formula & symmetry & system & method & remark & highest zone-center phonon [cm⁻¹] & lab value \\
\hline
ZrSi2O6 & P-31m & - & DFT (r2SCAN) & without LO-TO splitting & 834 & - \\
Ni2InAuSn2 & P-4m2 & same cell size and shape as Cu2InAuSn2 & DFT-PBEsol & without LO-TO splitting & 182 & - \\
Na2SiSeO6 & R3 & +1.5% biaxial strain in the (11-20) plane & DFT (r2SCAN) & without LO-TO splitting & 773 & - \\
In4As3Sb & R3m & - & optPBE-vdW & without LO-TO splitting & 200 & - \\
Zr4ZnSnC2 & P-6m2 & - & DFT-PBEsol & without LO-TO splitting & 572 & - \\
rocksalt AgBr & Fm-3m & - & hybrid DFT (HSE06) & without LO-TO splitting & 68 & highest zone-centre phonon 79 cm⁻¹ (290 K, far-infrared reflection) \\
LaPt2Sn & R-3m & - & DFT-PBEsol & without LO-TO splitting & 185 & - \\
ScNbO4 & Cmc2_1 & +2.4% isotropic strain within the (001) plane & HSEsol & without LO-TO splitting & 979 & - \\
ordered HgS0.5Te0.5 & P-4m2 & +2% isotropic strain within the (001) plane & DFT-PBEsol & without LO-TO splitting & 205 & - \\
Rb2CaMgSb2 & P-4m2 & - & SOGGA & without LO-TO splitting & 220 & - \\
Li7O2Cl3 & I4/mmm & P = 3 GPa & DFT-PBEsol & without LO-TO splitting & 646 & - \\
PrSF & P4/nmm & - & DFT-PBEsol & without LO-TO splitting & 316 & - \\